With GGA-PBEsol, we obtain for fluorite-type AuIn2 (uniaxially strained by +1% along [001]) a basal-plane resistivity due to electron-phonon scattering at room temperature of 7.908 μΩ cm, a phonon-induced electrical resistivity in the c direction at room temperature of 7.646 μΩ cm, a dimensionless electron–phonon coupling λel-ph of 0.396 and a mean free path of electrons at room temperature of 15.24 nm. As measured, unstrained AuIn2 (Fm-3m) has a resistivity of 6.3 μΩ cm (273 K).
Calculations on AlAg (R-3m) with GGA-PBEsol yield a basal-plane resistivity due to electron-phonon scattering at room temperature of 6.669 μΩ cm, a phonon-induced electrical resistivity in the c direction at room temperature of 7.975 μΩ cm, a dimensionless electron–phonon coupling λel-ph of 0.399 and a mean free path of electrons at room temperature of 12.99 nm.
Calculations on NaZnGe (P4/nmm) (at the lattice parameters of NaAlGe) with GGA-PBEsol yield a basal-plane resistivity due to electron-phonon scattering at room temperature of 25.40 μΩ cm, a phonon-induced electrical resistivity in the c direction at room temperature of 103.6 μΩ cm, a dimensionless electron–phonon coupling λel-ph of 0.784 and a mean free path of electrons at room temperature of 5.580 nm.
With GGA-PBEsol, we obtain for SnAs (I4mm) a basal-plane resistivity due to electron-phonon scattering at room temperature of 6.976 μΩ cm, a phonon-induced electrical resistivity in the c direction at room temperature of 44.89 μΩ cm, a dimensionless electron–phonon coupling λel-ph of 0.407 and a mean free path of electrons at room temperature of 12.99 nm. As measured, SnAs (Fm-3m) has a resistivity of 50 μΩ cm (298 K) and an electron–phonon coupling constant of 0.62 (by McMillan's formula, from transport and heat capacity measurements).
With r²SCAN, we obtain for TiWC (P3m1) (remark: doubtful) a basal-plane resistivity due to electron-phonon scattering at room temperature of 84.02 μΩ cm, a phonon-induced electrical resistivity in the c direction at room temperature of 65.84 μΩ cm, a dimensionless electron–phonon coupling λel-ph of 0.193 and a mean free path of electrons at room temperature of 6.811 nm.
With GGA-PBEsol, we obtain for ZrMoC (I41md) a basal-plane resistivity due to electron-phonon scattering at room temperature of 75.72 μΩ cm, a phonon-induced electrical resistivity in the c direction at room temperature of 123.4 μΩ cm, a dimensionless electron–phonon coupling λel-ph of 0.586 and a mean free path of electrons at room temperature of 2.504 nm.
With GGA-PBEsol, we obtain for WMoCAl (P3m1) (at the lattice parameters of WMoCSi) a basal-plane resistivity due to electron-phonon scattering at room temperature of 22.85 μΩ cm, a phonon-induced electrical resistivity in the c direction at room temperature of 54.74 μΩ cm, a dimensionless electron–phonon coupling λel-ph of 0.467 and a mean free path of electrons at room temperature of 4.396 nm.
With GGA-PBEsol, we obtain for B2 YZn (Pm-3m) (+2% biaxial strain in the (001) plane, other dimensions held) a basal-plane resistivity due to electron-phonon scattering at room temperature of 58.85 μΩ cm, a phonon-induced electrical resistivity in the c direction at room temperature of 70.21 μΩ cm, a dimensionless electron–phonon coupling λel-ph of 0.714 and a mean free path of electrons at room temperature of 2.045 nm. Experiment gives unstrained YZn (β' (ordered beta-brass type), Pm-3m) a resistivity of 30 μΩ cm (single crystal, 298 K, approximate value).
With GGA-PBEsol, we obtain for TiMoC (I-4m2) (at the lattice parameters of VMoC) a basal-plane resistivity due to electron-phonon scattering at room temperature of 34.57 μΩ cm, a phonon-induced electrical resistivity in the c direction at room temperature of 49.60 μΩ cm, a dimensionless electron–phonon coupling λel-ph of 0.412 and a mean free path of electrons at room temperature of 3.931 nm.
With r²SCAN, we obtain for gamma-MoC (P-6m2) a basal-plane resistivity due to electron-phonon scattering at room temperature of 7.832 μΩ cm, a phonon-induced electrical resistivity in the c direction at room temperature of 10.11 μΩ cm, a dimensionless electron–phonon coupling λel-ph of 0.182 and a mean free path of electrons at room temperature of 22.64 nm. When MoC (fcc, Fm-3m) is measured, the resistivity is 49 μΩ cm. When MoC (phase not stated) is measured, the electron–phonon coupling constant is 0.67.
With GGA-PBEsol, we obtain for TiTaNb2 (P4mm) (at the lattice parameters of TiTaMo2) a basal-plane resistivity due to electron-phonon scattering at room temperature of 30.70 μΩ cm, a phonon-induced electrical resistivity in the c direction at room temperature of 39.94 μΩ cm, a dimensionless electron–phonon coupling λel-ph of 1.659 and a mean free path of electrons at room temperature of 1.573 nm.
Calculations on B11 TiAg ((001)-plane biaxial strain: -1.5%) with GGA-PBEsol yield a basal-plane resistivity due to electron-phonon scattering at room temperature of 12.82 μΩ cm, a phonon-induced electrical resistivity in the c direction at room temperature of 25.00 μΩ cm, a dimensionless electron–phonon coupling λel-ph of 0.278 and a mean free path of electrons at room temperature of 13.77 nm.
Calculations on Ta2WN3 (P-6) (at the lattice parameters of Ta2NbN3) with GGA-PBEsol yield a basal-plane resistivity due to electron-phonon scattering at room temperature of 35.06 μΩ cm, a phonon-induced electrical resistivity in the c direction at room temperature of 49.59 μΩ cm, a dimensionless electron–phonon coupling λel-ph of 0.692 and a mean free path of electrons at room temperature of 3.928 nm.
Calculations on ordered Nb0.5Ta0.5Co3 (P-6m2) with GGA-PBEsol yield a basal-plane resistivity due to electron-phonon scattering at room temperature of 13.17 μΩ cm, a phonon-induced electrical resistivity in the c direction at room temperature of 9.820 μΩ cm, a dimensionless electron–phonon coupling λel-ph of 0.201 and a mean free path of electrons at room temperature of 8.959 nm.
Calculations on Zr2Ag (I4/mmm) with r²SCAN yield a basal-plane resistivity due to electron-phonon scattering at room temperature of 27.97 μΩ cm, a phonon-induced electrical resistivity in the c direction at room temperature of 21.39 μΩ cm, a dimensionless electron–phonon coupling λel-ph of 0.337 and a mean free path of electrons at room temperature of 7.524 nm.
Calculations on B1 LuS ((001)-plane biaxial strain: +0.75%) with r²SCAN yield a basal-plane resistivity due to electron-phonon scattering at room temperature of 32.58 μΩ cm, a phonon-induced electrical resistivity in the c direction at room temperature of 29.06 μΩ cm, a dimensionless electron–phonon coupling λel-ph of 1.001 and a mean free path of electrons at room temperature of 3.104 nm.
Calculations on HfWC (P3m1) with r²SCAN (remark: doubtful) yield a basal-plane resistivity due to electron-phonon scattering at room temperature of 89.78 μΩ cm, a phonon-induced electrical resistivity in the c direction at room temperature of 91.45 μΩ cm, a dimensionless electron–phonon coupling λel-ph of 0.203 and a mean free path of electrons at room temperature of 6.770 nm.
Calculations on Nb3ZrN4 (P-6m2) (at the lattice parameters of Hf3ZrN4) with GGA-PBEsol yield a basal-plane resistivity due to electron-phonon scattering at room temperature of 35.85 μΩ cm, a phonon-induced electrical resistivity in the c direction at room temperature of 171.6 μΩ cm, a dimensionless electron–phonon coupling λel-ph of 0.471 and a mean free path of electrons at room temperature of 4.620 nm.
Calculations on VGeSi (I4mm) (at the lattice parameters of WGeSi) with r²SCAN yield a basal-plane resistivity due to electron-phonon scattering at room temperature of 14.19 μΩ cm, a phonon-induced electrical resistivity in the c direction at room temperature of 17.98 μΩ cm, a dimensionless electron–phonon coupling λel-ph of 0.288 and a mean free path of electrons at room temperature of 8.412 nm.
Calculations on Ti (P6/mmm) with GGA-PBEsol yield a basal-plane resistivity due to electron-phonon scattering at room temperature of 50.82 μΩ cm, a phonon-induced electrical resistivity in the c direction at room temperature of 50.19 μΩ cm, a dimensionless electron–phonon coupling λel-ph of 0.472 and a mean free path of electrons at room temperature of 3.213 nm. In experiments on Ti (P63/mmc), the resistivity is 48 μΩ cm (single crystal, along c, 273 K) and the electron–phonon coupling constant is 0.38 (empirical, from tunnelling, Tc and specific heat). In experiments on Ti (hexagonal, P63/mmc), the resistivity is 45.4 μΩ cm (single crystal, in the basal plane, 298 K).
Calculations on HfRh3 (Pm-3m) (-2.4% biaxial strain in the (001) plane) with GGA-PBEsol yield a basal-plane resistivity due to electron-phonon scattering at room temperature of 10.27 μΩ cm, a phonon-induced electrical resistivity in the c direction at room temperature of 11.28 μΩ cm, a dimensionless electron–phonon coupling λel-ph of 0.367 and a mean free path of electrons at room temperature of 8.117 nm.
With r²SCAN, we obtain for AlB2-type YB2 a basal-plane resistivity due to electron-phonon scattering at room temperature of 14.20 μΩ cm, a phonon-induced electrical resistivity in the c direction at room temperature of 15.68 μΩ cm, a dimensionless electron–phonon coupling λel-ph of 0.414 and a mean free path of electrons at room temperature of 9.712 nm. When it is measured, the resistivity is 39 μΩ cm (AlB2 type, single crystal, in the basal plane) and the resistivity is 39 μΩ cm (298 K).
Calculations on WMoCGe (P3m1) with r²SCAN yield a basal-plane resistivity due to electron-phonon scattering at room temperature of 34.85 μΩ cm, a phonon-induced electrical resistivity in the c direction at room temperature of 14.80 μΩ cm, a dimensionless electron–phonon coupling λel-ph of 0.361 and a mean free path of electrons at room temperature of 6.865 nm.
With GGA-PBEsol, we obtain for Ti2Ag (I4/mmm) (+3% biaxial strain in (001), no Poisson relaxation) a basal-plane resistivity due to electron-phonon scattering at room temperature of 28.27 μΩ cm, a phonon-induced electrical resistivity in the c direction at room temperature of 18.22 μΩ cm, a dimensionless electron–phonon coupling λel-ph of 0.284 and a mean free path of electrons at room temperature of 7.058 nm.